Computed values

Compound	Space group	System	Method	Remark	Result	measured
Nb2C (niobium hemicarbide)	P-3m1	-	DFT (PBE)	-	lowest optical phonon at the zone centre (negative if imaginary) 146.8 cm⁻¹	-
PbZn4Se5	R3m	-	DFT (PBEsol)	-	density 5.755 g/cm³; mean distance to the nearest neighbour 2.488 Å; lattice constant a 4.029 Å; lattice constant c 53.19 Å; mean distance from the Pb site to its 4 nearest neighbours 2.912 Å	-
Rb2SBr3I3	R3m	+3% shear deformation between [0001] and [1-100]	DFT (PBEsol)	-	mean distance to the nearest neighbour 2.839 Å; shortest distance from I to its first shell of neighbours 2.668 Å; longest distance from I to its first shell of neighbours 2.668 Å	-
sphalerite (zinc(II) sulfide)	-	under biaxial strain of -1.2% in the (001) plane	GW (G₀W₀@LDA)	-	calculated smallest direct gap 3.396 eV	unstrained ZnS (sphalerite, F-43m): band gap 3.6 eV (at Γ)
TiTaNb2N4	P4/mmm	under an applied pressure of 3 GPa	DFT (r2SCAN)	-	density of states within about 0.2 eV of the Fermi level 0.427 states/eV per atom	-
SiC	R-3m	-	DFT (PBE)	without LO-TO splitting	highest zone-center phonon 875 cm⁻¹	SiC (3C (zinc blende), F-43m): highest zone-centre phonon 797.5 cm⁻¹ (292 K, FTIR reflectance)
Zr3Si3N8	R3	under biaxial strain of -4.5% in the (0001) plane	DFT (PBEsol)	-	hole mass (harmonic mean over directions) 2.017 m_e; energy relative to the unstrained cell 56.09 meV/atom; mean in-plane stress, positive in tension -18.09 GPa	-
CuAu-ordered Ga2AsSb	P-4m2	-	SevenNet-l3i5 (machine-learned potential)	-	shear modulus (Hill average) 23.36 GPa; Young's modulus (Hill average) 60.38 GPa; elastic constant C11 82.66 GPa; elastic constant C12 26.62 GPa; elastic constant C13 36.39 GPa; elastic constant C33 71.85 GPa	-
Mo2S3Se	P3m1	+0.5% uniaxial strain along [11-20]	PET-MAD-S 1.6+D3(BJ) (machine-learned potential)	-	volume 18.5 Å³ per atom	-
Cu2CdSnTe2S2	Fmm2	-	HSE06+D3(BJ)-ATM	-	calculated smallest direct gap 0.512 eV	-
Hf3Ni2Si3	Cmcm	under biaxial strain of -1% in the (001) plane	DFT (r2SCAN)	-	density of states within about 0.4 eV of the Fermi level 0.452 states/eV per atom	-
TiCr2NbO8	Cmmm	-	DFT (r2SCAN)	-	formation energy -2.71 eV per atom	-
LiPt2	Fd-3m	-	DFT (PBE)	-	longitudinal speed of sound in a polycrystal 4.245 km/s; transverse speed of sound in a polycrystal 2.348 km/s; elastic Debye temperature 302.3 K	-
SrNiOTe	Cmcm	-	DFT (PBEsol)	-	formation energy -1.15 eV per atom	-
Ga3AlP3As	R3m	-	DFT (PBEsol)	-	hole mass (harmonic mean over directions) 0.228 m_e	-
GeSSe	-	sheet, +3% biaxial strain in its plane	PW91	-	energy relative to the unstrained cell 18.64 meV/atom; mean in-plane stress, positive in tension 2.568 N/m	-